When NaCdI₃ [R3̄] (+2% biaxial strain parallel to (0001)) is calculated with vdW-DF2, the conduction-band effective mass is 0.25 mₑ.

When NbO₂ [I4₁/amd] is calculated with HSE06, the density of states N(E) averaged over approximately EF ± 0.2 eV is 0.183 states/eV per atom, the shear modulus (VRH average) is 107.8 GPa, the E_Hill is 276.7 GPa, the energy relative to the I41/a phase is 102.2 meV per atom, the Poisson's ratio (Voigt–Reuss–Hill average) is 0.284 and the polycrystalline P-wave velocity is 7.755 km/s. Experiment gives NbO2 (tetragonal, I41/a) a shear modulus of 97.19 GPa (296 K, Hill average from single-crystal constants, ultrasonic pulse), a Poisson's ratio of 0.319 (296 K, Hill average from single-crystal constants, ultrasonic pulse) and a longitudinal speed of sound of 7.877 km/s (298 K, Hill average from single-crystal constants, ultrasonic pulse).

We ran MVS on LiLa₂FeO₆ [R3̄] (remark: not the ground state) and found that its net magnetic moment μ is 0.3 Bohr magnetons per atom.

When Sr₂Pt₃LiSn₄ [P4̄m2] is calculated with SOGGA, the mean atomic volume is 23 Å3/atom.

When MgFe₃O₄ [Pm3̄m] (120° spin structure) is calculated with WC, the net magnetic moment μ is 0.0 Bohr magnetons per atom.

When Ti₂Co₃Ni₂Al₃ [P4mm] (under 4 GPa pressure) is calculated with GGA-PBEsol, the density of states N(E) averaged over approximately EF ± 0.2 eV is 0.773 states/eV per atom.

We ran r²SCAN on SrCu2O2 [I41/amd] and found that its unit-cell edge length a is 5.458 Å, its unit-cell edge length c is 9.843 Å, its ρ_calc is 5.589 g/cm3, its avg. NN distance rNN is 1.964 Å, its shortest Sr nearest-neighbour distance is 2.455 Å and its d_max from Sr to its first coordination shell is 2.729 Å. Experiment gives it a = 5.48, c = 9.82 Å and a density of 5.51 g/cm³ (single crystal, direct density measurement).

When K₂Mn₂STeSe [Cm] is calculated with MACE-MPA-0 (machine-learned potential), the K0 is 18 GPa.

We ran PET-OMat-S (machine-learned potential) on Zr₃NbN [Pm3̄m] and found that its polycrystalline P-wave velocity is 5.838 km/s, its vt (polycrystal) is 2.999 km/s and its Debye temperature (elastic) is 379.8 K.

When IrCo2PdGa4 [C2] is calculated with SevenNet-0 (machine-learned potential), the enthalpy of formation is -0.4 eV per atom.

We ran GGA-PBEsol on ordered Hg₀.₅Cd₀.₅Te [P6₃mc] (lattice parameters set to HgZnTe₂ values) and found that its avg. NN distance rNN is 2.723 Å and its mean distance d_avg of the 4 nearest atoms from the Cd site is 2.720 Å.

When Pb₂ScBiO₆ [R3̄] (-0.75% [0001] uniaxial strain) is calculated with HSE06, the calculated energy band gap is 2.8 eV.

We ran r²SCAN on Ta₅Hf₄Ni [P4/mmm] and found that its mean atomic volume is 19 Å3/atom.

We ran SevenNet-l3i5 (machine-learned potential) on Pt₅Cu [Cmmm] and found that its mean atomic volume is 15 Å3/atom.

When C7H7NO2S4 [P21/c] is calculated with r2SCAN+D3(BJ), the mean atomic volume is 12 Å3/atom. When C7H7NO2S4 (P21/c) is measured, the volume is 11.97 Å³/atom (100 K, diffraction).

We ran r²SCAN on KCaSbBr₂Cl₄ [C2] and found that its calculated energy band gap is 3.6 eV.

We ran r2SCAN+rVV10 on Sn2SSeTe2 [P3m1] and found that its density of states N(E) averaged over approximately EF ± 0.2 eV is 0.523 states/eV per atom.

We ran MACE-MPA-0 (machine-learned potential) on Ba3SrPb2O8 [Amm2] and found that its mean atomic volume is 18 Å3/atom.

When CH₄N₂Se [Pmc2₁] is calculated with DD-r2SCANH, the calculated energy band gap is 5.5 eV.

When BiSc3O6 [R-3] is calculated with rSCAN, the enthalpy of formation is -3.1 eV per atom.

We ran GGA-PBEsol on Au₄AlGa₃Te₈ [P1] and found that its directionally averaged hole effective mass (harmonic mean) is 0.280 mₑ.

We ran LDA on Cr5B3 [I4/mcm] (+3.38% shear strain between [001] and [100]) and found that its density of states N(E) averaged over approximately EF ± 0.4 eV is 0.824 states/eV per atom.

We ran PET-OMat-S (machine-learned potential) on HfNbCoSi2 [C2/m] (+3% biaxial strain in the (010) plane) and found that its strain-induced change in total energy is 18.37 meV per atom and its average in-plane normal stress (+ tensile, − compressive) is 6.642 GPa.

We ran HSE06 on Zn₃Pb₅S₈ [Pm] and found that its calculated lowest direct band-gap energy E_dir is 2.170 eV.